Computed values

* SnPbTl2I6 (P4/mmm, no. 123): HSE06@PBE computed minimum direct band gap 1.245 eV
* Bi3AsO7 (P-1, no. 2), -0.5% biaxial strain in the (001) plane: GGA-PBE computed minimum direct band gap 2.173 eV
* In2Ga2AlN5 (I-4m2): HSE06 computed minimum direct band gap 1.985 eV
* ordered Ge0.25Si0.75 (Cm, no. 8), -1% biaxial strain in the (001) plane: GFN1-xTB (tight binding) computed minimum direct band gap 0.475 eV
* ordered In0.5Ga1.5O3 (R3, no. 146): WC computed minimum direct band gap 1.936 eV; vs measured: In0.5Ga1.5O3 (alloy, monoclinic beta-Ga2O3 type (dominant), C2/m): band gap 4.55 eV (film)
* ordered Sn0.25Ge0.75Se (Pm, no. 6), +1.5% uniaxial strain along [010], other dimensions held: GW (G₀W₀@PBE) computed minimum direct band gap 1.090 eV
* α-quartz silicon(IV) oxide (P3221, no. 154), +2.4% biaxial strain in the (0001) plane, other dimensions held: HSE06@PBE computed minimum direct band gap 7.645 eV; vs measured: unstrained SiO2 (P42/mnm): optical gap 8.75 eV (single crystal, 290 K, optical absorption threshold)
* beta-trisilicon tetranitride, started as P63/m: revPBE+D3(BJ) computed minimum direct band gap 4.526 eV; vs measured: Si3N4 (γ, spinel, Fd-3m): band gap 5.05 eV
* ordered WS1.25Se0.75 (Cm, no. 8), +3% biaxial strain in the (100) plane, other dimensions held: PBE+D3(BJ) computed minimum direct band gap 1.260 eV
* RbCsClI (R3m, no. 160), on the lattice of CsKClI: HSE06@PBE computed minimum direct band gap 4.846 eV
* zirconium triselenide (ZrSe3), 2D form: GGA-PBEsol computed minimum direct band gap 0.443 eV
* cubic SrZrO3 (Pm-3m): B3LYP computed minimum direct band gap 5.521 eV
* Zn2Pb2S3Se (P3m1, no. 156), on the lattice of Cd2Zn2S3Se: HSE06 computed minimum direct band gap 1.721 eV
* Sr2Pb2O3S (Fmm2), +1.6% biaxial strain in the (001) plane: LDA (VWN) computed minimum direct band gap 0.537 eV
* MoSSe (P-6m2), +1% uniaxial strain along [11-20]: GFN1-xTB (tight binding) (remark: doubtful: it relaxed to a cell whose proportions differ from the given one's by over 8%) computed minimum direct band gap 0.537 eV
* InGaPAs (R3m), +2.4% biaxial strain in the (0001) plane: GGA-PBEsol (remark: doubtful: the gap is so narrow that the bands may be crossed or inverted) computed minimum direct band gap 0.080 eV